First-principles data

RbK2Cu3P2 (space group No. 166); GGA-PBEsol; mean atomic volume 22.9 Å³/atom
Cu2GeSe3 (space group Cc), -0.5% uniaxial strain along [100]; GGA-PBEsol; mean atomic volume 21.2 Å³/atom [observed: unstrained Cu2GeSe3 (Cc): volume 21.48 Å³/atom (293 K, diffraction)]